DFT results

Formula  Space group  Functional  Mean atomic volume [Å³/atom]  observed
rutile TaO2  P42/mnm  LDA  11.4  TaO2 (I41/a): volume 11.31 Å³/atom (diffraction)